α-stannous oxide, sheet, thickness of 2 layers | LDA | theoretical energy band gap 1.07 eV [measured: SnO (P4/nmm): optical gap = 4.2 eV (nanostructure, 1 layer, electron energy-loss onset)]
LaOBiTe₂ (P4/nmm), (110)-oriented surface, 8.5 Å slab | PBEsol | E_surf 0.48 J m-2
Na2GeO3 (Cm), Al substituting for Ge, 1 in 6 | PBE | net spin magnetization integrated over the cell 1 μ_B | largest local magnetic moment (spin contribution) 0.399 μ_B
Sb₂Te₃ (antimony tritelluride), silicon dopant on an antimony site in a sheet, x_Si = 5.56% | PBE | theoretical largest spacing between adjacent energy levels near the Fermi level 0.457 eV | theoretical electronic gap between occupied and empty levels 0.000 eV
PdIr₂ (I4/mmm), silver dopant on an iridium site, 1 in every 18 substituted | PW91 | electronic DOS in a window of about ±0.4 eV centered on the Fermi energy 1.270 states/eV per atom
ordered Ge₂.₅Si₀.₅N₄ (R-3m), bismuth dopant on a germanium site (4-fold site), 1 in every 10 substituted | r2SCAN (remark: doubtful) | net spin magnetization integrated over the cell 0.438 μ_B | largest local magnetic moment (spin contribution) 0.078 μ_B
wilkmanite (trinickel tetraselenide), (001)-oriented surface, 5.3 Å slab | PBEsol | electron work function 5.18 eV
YAlO₃ (yttrium orthoaluminate) (R-3c), zinc dopant on an aluminum site, 1 in every 8 substituted | LDA | theoretical largest spacing between adjacent energy levels near the Fermi level 4.990 eV | theoretical electronic gap between occupied and empty levels 0.000 eV
ordered Ge₀.₃Si₀.₇ (R3m), phosphorus dopant on a germanium site (site 2 of 3), 1 in every 9 substituted | PBE | substitution energy 0.29 eV
TaTe₂ (tantalum ditelluride) (P6₃/mmc), sheet, thickness of 2 layers | optB88-vdW | electronic DOS in a window of about ±0.2 eV centered on the Fermi energy 0.719 states/eV per atom
ScAlO3 (R3c), (11-20) surface, 7.6 Å film | RPBE | valence band maximum below the vacuum level 6.39 eV
Fe2CoNi (P4/mmm) | PBE | magnetic moment 1.91 Bohr magnetons per atom
Nb₂C (niobium subcarbide), (10-10) film, approx. thickness 11 Å, Ta instead of the outermost Nb | PBEsol | electronic DOS in a window of about ±0.2 eV centered on the Fermi energy 0.755 states/eV per atom
ordered Sn₀.₅Ge₀.₅Se₁.₂₅S₀.₇₅, sheet | LAK | theoretical energy band gap 0.88 eV
RuWO₄ (P-42₁m) | PBEsol | volume per atom 10.7 Å³ per atom
RuIrSi2 (P4/mmm) | PBEsol (remark: doubtful: the cell is unstable against strain in DFT) | elastic stiffness constant C11 261.1 GPa | elastic stiffness constant C12 360.3 GPa | elastic stiffness constant C13 194.3 GPa | elastic stiffness constant C33 435.3 GPa | elastic stiffness constant C44 102.3 GPa